First-principles data

* Nb2W8Mo (C2/m): DFT-PBEsol calculated band gap 0.00 eV
* BaSrPtZn (R3m): DFT-HSE06 calculated band gap 0.00 eV
* Al2ScSi (I-4m2, No. 119), (100) surface plane, 9.7-Å-thick slab: HISS calculated band gap 0.00 eV
* InBaAs (Pnma, No. 62), (100) surface plane, 7.8-Å-thick slab: DFT-HSE06 calculated band gap 0.00 eV
* Ir2Ni (Immm): DFT-HSE06 calculated band gap 0.00 eV
* Cu4ScP2 (R-3m, No. 166), (11-20) surface plane, 9.8-Å-thick slab: DFT (LDA) calculated band gap 0.00 eV
* wurtz-stannite CdAg2GeS4: DFT-PBEsol calculated band gap 0.54 eV; vs measured: CdAg2GeS4 (Pna21): band gap = 2.32 eV (UV/vis/NIR diffuse reflectance)
* NiRhMg4 (I422, No. 97): DFT-HSE06 calculated band gap 0.00 eV
* CuHfSc2 (P4/mmm, No. 123), (110) surface plane, 4.4-Å-thick slab: DFT-PBEsol calculated band gap 0.00 eV
* L12 InPt3, (111) surface plane, 9.2-Å-thick slab: DFT-HSE06 calculated band gap 0.00 eV; vs measured: bulk InPt3 (Cu3Au type, Pm-3m): band gap = 0 eV (a metal, no gap)
* TlHgCl, thin (100)-oriented layer, roughly 9 angstroms thick, using the ordered phase's crystallographic axes, outermost chlorine atoms replaced by iodine: HISS calculated band gap 1.30 eV
* Zr6CuTe2 (P-62m), (10-10) surface, 19.7 Å film: DFT-r2SCAN calculated band gap 0.00 eV